* CaYPt₄Si₄ [P4mm]: DFT-r2SCAN atomic volume 17.3 Å³/atom
* Sc₄Pt₂Sn [P6₃/mmc]: DFT-r2SCAN atomic volume 20.2 Å³/atom
* C₁₆H₁₄Br₂CuN₂O₄ [C2/c]: r²SCAN+rVV10 atomic volume 10.2 Å³/atom
* Fr₂Rh₃S₄ [Fmmm]: r²SCAN+rVV10 atomic volume 26.1 Å³/atom
* Rb2MnFeH6 [P-3m1]: DFT-r2SCAN atomic volume 14.9 Å³/atom
* Hf₂FeCo [Fm-3m]: DFT-r2SCAN atomic volume 15.7 Å³/atom
* Sc₆Co₂Pd [Immm]: DFT-r2SCAN atomic volume 19.1 Å³/atom
* Ba₂ScPaS₆ [P2₁/c]: r²SCAN+rVV10 atomic volume 26.1 Å³/atom
* Tl2Mn3Te6 [C2/m]: r²SCAN+rVV10 atomic volume 29.4 Å³/atom
* LaAm2N3 [C2/m]: DFT-r2SCAN atomic volume 16.5 Å³/atom
* Sr₃Lu(BO₃)₃ [R-3]: DFT-r2SCAN atomic volume 12.7 Å³/atom
* Ti3Zn4 [R-3]: DFT-r2SCAN atomic volume 15.1 Å³/atom
* Ti₃MoMn₄ [P4/mmm]: DFT-r2SCAN atomic volume 13.3 Å³/atom
* Ca₂InGaF₈ [P2/m]: DFT-r2SCAN atomic volume 15.4 Å³/atom
* K₄SrPu₃O₁₂ [R-3]: r²SCAN+U atomic volume 15.9 Å³/atom
* LaMnCrO₆ [P-31c]: r²SCAN+U atomic volume 12.2 Å³/atom
* Cs₂PbNb₆Cl₁₈ [R-3]: r²SCAN+rVV10 atomic volume 25.0 Å³/atom [measured: volume 25.16 Å³/atom (293 K, diffraction)]
* YAg₅Se₄ [Immm]: DFT-r2SCAN atomic volume 23.7 Å³/atom
* YTaFe₄ [F-43m]: DFT-r2SCAN atomic volume 15.0 Å³/atom
* Zr₃Co₅B₂ [P4/mbm]: DFT-r2SCAN atomic volume 12.5 Å³/atom
* Ti₅MoFe₄ [P4/mmm]: DFT-r2SCAN atomic volume 13.3 Å³/atom
* Ca₆Zn₂N [Fm-3m]: DFT-r2SCAN atomic volume 27.2 Å³/atom
* NaPb₂NpTe₄ [P2/m]: r²SCAN+rVV10 atomic volume 33.4 Å³/atom
* La₄Ni [I4/m]: DFT-r2SCAN atomic volume 31.9 Å³/atom